Simulation summary

According to DFT-r2SCAN, EuAgSeF (P4/nmm) (uniaxial strain ∥ [110]: +2%) (remark: without LO-TO splitting) has a highest phonon wavenumber at q = 0 (without LO–TO splitting) of 281 1/cm. At the HISS level, MoRuCoSi3 (Pmm2) shows a calculated band gap of 0.00 eV. According to DFT (LDA), ZnGa2GeN4 (I-42m) (+4.5% biaxial strain parallel to (001)) has a calculated minimum direct band gap of 1.376 eV. When unstrained ZnGa2GeN4 (alloy, P63mc) is measured, the band gap is 3.02 eV. At the DFT-r2SCAN level, SnPb3O4 (I4mm) shows a wavenumber of the lowest-lying optical phonon at the Brillouin zone centre (negative if imaginary) of 66.55 1/cm. According to BLYP, Sr2Al2Si2P3N3 (P1) has an average electron effective mass of 0.52 m_0. According to DFT-PBEsol, wurtzite magnesium telluride has a lattice parameter a of 4.562 angstrom, a c lattice constant of 7.414 angstrom, a density of 3.774 g/cm^3, an average nearest-neighbor distance ⟨d_NN⟩ of 2.788 angstrom and an average nearest-neighbor distance around Mg (CN = 4) of 2.789 angstrom. Experimentally, MgTe (P63mc) has a = 4.54, c = 7.395 Å and a density of 3.81 g/cm³ (β, wurtzite). According to DFT (LDA), RuPdSi (F-43m) has a second-order elastic constant C44 of 44.82 GPa, a Voigt-Reuss-Hill Poisson ratio ν_VRH of 0.358, an isotropic aggregate V_P of 5.942 km/s, a v_t (polycrystal) of 2.791 km/s and an elastic-constant Debye temperature T_D of 384.5 K. At the DFT-HSE06 level, Zr2CSb (P63/mmc) shows an average DOS within approximately ±0.2 eV of the Fermi level of 0.426 states/eV per atom. According to DFT-HSE06, ordered Ge1.5Sn0.5O3 (R-3) has a calculated band gap of 2.02 eV. At the DFT (LDA) level, SbTe3 (P4/mmm) shows a volume per atom of 30.0 Å³/atom. According to DFT-r2SCAN, Ag2MgGeS2Te2 (Fmm2) has a wavenumber of the lowest-lying optical phonon at the Brillouin zone centre (negative if imaginary) of 37.18 1/cm. At the PET-OMat-S (machine-learned potential) level, TiTaNb2 (F-43m) shows a modulus of rigidity (Hill average) of 18.61 GPa, a Hill-averaged Young's modulus of 53.57 GPa, a second-order elastic constant C11 of 181.0 GPa, a second-order elastic constant C12 of 130.6 GPa, a second-order elastic constant C44 of 15.16 GPa and a Voigt-Reuss-Hill Poisson ratio ν_VRH of 0.439. According to DFT-PBEsol, TiAlCo4 (F-43m) has a Voigt-Reuss-Hill Poisson ratio ν_VRH of 0.254, an isotropic aggregate V_P of 6.518 km/s, a v_t (polycrystal) of 3.741 km/s and an elastic-constant Debye temperature T_D of 546.9 K. According to r2SCAN+D3(BJ), YOs (P63/mmc) has a volume per atom of 23.2 Å³/atom. According to PBEsol on HSE06 bands with spin–orbit coupling, InPS4 (I-4) has a 300 K electron mobility averaged over x, y and z of 58.76 cm²/Vs, an ab-plane electron mobility μ_e at T = 300 K of 63.82 cm²/Vs, an electron mobility parallel to c at 300 K of 48.65 cm²/Vs, a μ_e along the stress axis at 300 K of 48.65 cm²/Vs, an average electron mobility perpendicular to the stress at 300 K of 63.82 cm²/Vs and a directionally averaged hole mobility at 300 K of 19.44 cm²/Vs. According to DFT-r2SCAN, Ta5Sn (Cmmm) has an intrinsic resistivity at 300 K of 39.2 μΩ cm. At the DFT-r2SCAN level, NaLiCuPS4 (I-4) (-1.6% biaxial strain in the (001) plane) shows a static ε_r of 7.8. According to PBEsol+SOC, ScPS (P4/nmm) (remark: doubtful: it includes the strain energy of another functional's geometry) has a heat of formation of -1.49 eV atom⁻¹. At the DFT-PBEsol level, CaCdC2N4 (R-3m) (1/1 SL) shows a hole effective mass (harmonic mean over directions) of 0.859 m_0, a modulus of rigidity (Hill average) of 21.41 GPa, a Hill-averaged Young's modulus of 59.27 GPa, a second-order elastic constant C11 of 109.1 GPa, a second-order elastic constant C12 of 49.95 GPa and a second-order elastic constant C13 of 68.25 GPa. At the DFT-HSE06 level, potassium hexafluoroosmate(V) (R-3m) (remark: without LO-TO splitting) shows a highest phonon wavenumber at q = 0 (without LO–TO splitting) of 697 1/cm. According to DFT-HSE06, NaMoAl2F6 (Fm-3m) (same cell size and shape as NaMoTl2F6) has a total magnetic moment per atom of 0.30 μ_B/atom. At the DFT-r2SCAN level, WMo2Cr (F-43m) (-0.75% biaxial strain parallel to (001)) shows a total energy per atom referenced to zero strain of 2.833 meV atom⁻¹ and an avg. in-plane stress (+ = tension) of -4.381 GPa. According to DFT-HSE06, Mg2PbSiSb4 (I-4) (+1.6% biaxial strain parallel to (001)) has a calculated band gap of 0.63 eV. According to PET-OMat-S (machine-learned potential), Ba3SrZn2S6 (Cm) has a heat of formation of -1.49 eV atom⁻¹. At the HISS level, Nb11Os (Immm) (external pressure of 6 GPa) shows an average DOS within approximately ±0.4 eV of the Fermi level of 0.834 states/eV per atom. According to DFT-r2SCAN, silver aluminum telluride (I-42d) (uniaxial strain ∥ [110]: -0.8%) has a total energy per atom referenced to zero strain of 0.293 meV atom⁻¹ and a uniaxial stress (+ tensile, − compressive) of -0.384 GPa. According to DFT-PBEsol, TiNbB4 (Pmmm) (1/1 SL) has an electron-phonon coupling strength λ of 0.289 and an electronic MFP λ_e (T = 300 K) of 16.81 nm. According to DFT-HSE06, Ta2BP (P63/mmc) has a calculated band gap of 0.00 eV. According to HISS, BeCd3S2Se2 (R3m) has a calculated band gap of 0.95 eV. At the OFR2 level, Mn8B3C (P422) shows a volume per atom of 8.5 Å³/atom. According to DFT-HSE06, NbPd2 (Cmcm) has a calculated band gap of 0.00 eV. According to DFT-PBEsol, TaV (Pm-3m) (1/1 SL) has an intrinsic resistivity at 300 K of 18.1 μΩ cm.